| crystal | symmetry | theory | volume [Å³ per atom] | observed |
|---|---|---|---|---|
| Sr₉H₁₄O₂ | P3̄ | r2SCAN | 18.4 | - |
| Cs₃Rb₃ZnCoO₅ | Cm | r²SCAN+U | 23.8 | - |
| K₂PuSi₂O₆ | R3̄m | r2SCAN | 15.8 | - |
| Y3Mg3CuZn2 | P-62m | r2SCAN | 22.2 | - |
| SrMg₃GeN₄ | I4₁/a | r2SCAN | 13.1 | - |
| intermetallic Ti₃Mn₂Au | P4/mmm | r2SCAN | 15.4 | - |
| intermetallic Hf₅Ru₃ | P4/mmm | r2SCAN | 18.0 | - |
| SrTi(PO4)2 | C2/m | r2SCAN | 12.9 | SrTi(PO4)2 (C2/c): volume 12.90 Å³/atom (293 K, diffraction) |
| intermetallic Fe₄Ir₃Pd | Pmmm | r2SCAN | 13.4 | - |
| intermetallic LaYIn | I4mm | r2SCAN | 31.7 | - |
| intermetallic Zr₆RuPt | I4/mmm | r2SCAN | 20.4 | - |
| rubidium iron oxide Rb₇Fe₂O₈ | P2₁/c | r²SCAN+U | 20.3 | - |
| Ca5LaAu6 | Cmmm | r2SCAN | 24.0 | - |
| rubidium cobalt fluoride RbCoF₃ | Cmcm | r²SCAN+U | 14.6 | - |
| IrSi₄P₄ | P1 | r2SCAN | 16.9 | - |
| calcium copper vanadium oxide CaCu₃V₄O₁₂ | R3̄ | r²SCAN+U | 9.7 | CaCu3V4O12 (Im-3): volume 9.66 Å³/atom (diffraction) |